Computed values

1. BaBe₂(PO₄)₂ (P3̄m1, No. 164): r2SCAN calculated electronic band gap 5.7 eV
2. Ca8Fe5Al3O20 (P1): HSE06 calculated electronic band gap 3.6 eV
3. La₈ZnGa₂ (C2/m, No. 12): r2SCAN calculated electronic band gap 0.0 eV
4. NaGdMo₂O₈ (I4̄, No. 82): HSE06 calculated electronic band gap 4.7 eV
5. Ag₃VCl₂F₆ (C2/m, No. 12): HSE06 calculated electronic band gap 1.3 eV
6. V2ICl5 (P1): HSE06 calculated electronic band gap 2.4 eV
7. Cs₂HfS₃ (Cmcm, No. 63): HSE06 calculated electronic band gap 2.9 eV
8. SrPdZn (P6̄m2, No. 187): r2SCAN calculated electronic band gap 0.0 eV
9. YCrB₄ (Pbam, No. 55): HSE06 calculated electronic band gap 0.0 eV; vs measured: band gap 0.17 eV
10. Li₈Mn₂Pa₂O₁₁ (P1, No. 1): HSE06 calculated electronic band gap 2.8 eV
11. SrSnOSe (Pnma, No. 62): HSE06 calculated electronic band gap 2.0 eV
12. Pd₃CrS₄ (P4̄3m, No. 215): HSE06 calculated electronic band gap 0.0 eV
13. GaAl2Te3 (C2/m): HSE06 calculated electronic band gap 2.0 eV
14. Ca₂OBrF (C2/m, No. 12): r2SCAN calculated electronic band gap 4.3 eV
15. K₃Na₃VBr₈ (R3̄m, No. 166): HSE06 calculated electronic band gap 4.0 eV
16. LiPbYCl₆ (P3̄1c, No. 163): HSE06 calculated electronic band gap 5.0 eV